Simulation summary

| Formula | Space group | Case | measured | Method | Remark | Result |
|---|---|---|---|---|---|---|
| MoNbN2 | P3m1 | shear strain of +2.25% between the [1-100] and [0001] directions | - | SevenNet-l3i5 (machine-learned potential) | - | energy relative to the unstrained cell 1.656 meV/atom; shear stress 2.186 GPa |
| MoTeSe | - | nanosheet | - | DFT-PBEsol | - | mean in-plane Young's modulus of the sheet 107.6 N/m |
| RuS2 | Pa-3 | at the lattice parameters of FeS2 | - | DFT-PBEsol | - | electron effective mass 0.30 m_e |
| HfO2 | P42/mnm | at the lattice parameters of RuO2 | unstrained HfO2 (monoclinic, P21/c): smallest direct gap 5.61 eV (powder, 300 K, diffuse reflectance) | DFT-HSE06 | - | calculated smallest direct gap 6.278 eV |
| rock-salt NaF | - | (001) in-plane biaxial strain of +2% | unstrained NaF (Fm-3m): band gap 11.9 eV | GW (G₀W₀@PBE) | - | calculated smallest direct gap 10.66 eV |
| TiSnPb2O6 | P21/c | (001) in-plane biaxial strain of +3% | - | DFT-PBEsol | - | hole mass (harmonic mean over directions) 0.867 m_e; energy relative to the unstrained cell 20.35 meV/atom; mean in-plane stress, positive in tension 8.197 GPa |
| Ge6Si5C | P3m1 | at 20 gigapascals | - | DFT-PBEsol | - | volume 16.7 Å³/atom |
| rock-salt LaP | - | - | - | PBE0 | doubtful: the step to a band edge, which was taken from another method's bands, may not hold here | calculated smallest direct gap 1.172 eV |